| Formula | Symmetry | Method | Incompressibility [GPa] | experimental value |
|---|---|---|---|---|
| B4P2AsSb | Pmm2 | PET-OMAD-S (machine-learned potential) | 137 | - |
| In4HfO8 | C2/m | HSE06 | 133 | - |
| CuAu-ordered CuGaS2 | P-4m2 | PBEsol | 88 | CuGaS2 (I-42d): bulk modulus 96 GPa |
| YNaSTe | Cmmm | MACE-MPA-0 (machine-learned potential) | 46 | - |
| Al7P5Sb2 | R3m | PBEsol | 74 | - |
| GaGeSb | R-3m | PET-OMAD-S (machine-learned potential) | 50 | - |
| MgHgSi2P4 | I-4 | PBEsol | 81 | - |
| SrZnF5 | C2/c | r2SCAN | 62 | - |
| MgZnAl | F-43m | HSE06 | 56 | - |
| Ca2N2F | C2/c | PBEsol | 72 | - |
| Sb3GaSe2S2Te2 | Cm | PET-OMAD-S+D3(BJ) (machine-learned potential) | 37 | - |
| YHfB4 | Immm | SevenNet-0 (machine-learned potential) | 199 | - |